Calculated properties

1. Ni3CuAl6 (No. 156): r2SCAN meta-GGA V/N 13.7 Å³ per atom
2. TiIrGa5 (No. 123): PET-OMat-S (machine-learned potential) elastic stiffness c44 41.36 GPa, ν_VRH 0.338, longitudinal sound velocity v_l (polycrystalline) 4.291 km/s, transverse acoustic velocity v_T in polycrystalline form 2.125 km/s, θ_D from elastic constants 277.7 K
3. TiMoRuIr5 (No. 25): DFT (PBEsol) heat of formation -0.49 eV/atom
4. PdPt2Si4 (No. 166), biaxial ε_∥ = -0.8%, (0001) plane: v2-sregTM N(E) within ~0.2 eV of E_F 0.332 states/eV per atom
5. Hg2STe (No. 122): DFT (PBEsol) V/N 29.7 Å³ per atom
6. C6H28N6S6Ge2 (P-1), on the lattice of C6H28N6S6Sn2: PBEsol+D3 theoretical band-gap energy 2.56 eV
7. Mn7Ni (Pmmm), +1.5% biaxial strain in the (001) plane: DFT (PBEsol) (remark: doubtful) N(E) within ~0.2 eV of E_F 1.262 states/eV per atom, spin polarization ratio near the Fermi energy 14.07 %, largest local magnetic moment (spin contribution) 1.754 μ_B, strain energy E_s 3.808 meV/atom, direction-averaged in-plane stress σ_ip (positive for tension) 3.405 GPa
8. In5MnPt6 (No. 71): DFT (PBEsol) lowest optical-branch frequency at the BZ center (negative for an imaginary mode) 21.52 cm^-1
9. L12 TiCo3 (Pm-3m): r2SCAN meta-GGA (remark: doubtful) V/N 11.5 Å³ per atom; vs measured: volume 11.80 Å³/atom (diffraction)
10. V2MoS4Se2 (P3m1): r2SCAN+rVV10 N(E) within ~0.2 eV of E_F 0.203 states/eV per atom, spin polarization ratio near the Fermi energy -43.20 %, largest local magnetic moment (spin contribution) 1.041 μ_B
11. C12H16CdN2S8 (No. 12), biaxial ε_∥ = -1.6%, (010) plane: DFT-LDA effective mass of electrons 1.48 m_0
12. sodium hydroselenide (NaHSe) (No. 9): DFT (PBEsol) (remark: doubtful) hole effective mass m_h* harmonically averaged over directions 1.302 m_0
13. Bi2S2Se (No. 166): HSE06+D3(BJ) theoretical band-gap energy 1.36 eV
14. VAlO3 (P63/mmc), spins parallel: HSE06 hybrid DFT (remark: doubtful) theoretical band-gap energy 2.89 eV
15. Cs2PdTe2 (Immm): DD-r2SCANH theoretical E_g^dir 2.210 eV
16. CrV2MoO6 (R3), -2.4% biaxial strain in the (0001) plane: DFT (PBEsol) strain along the (0001) plane normal 2.219 %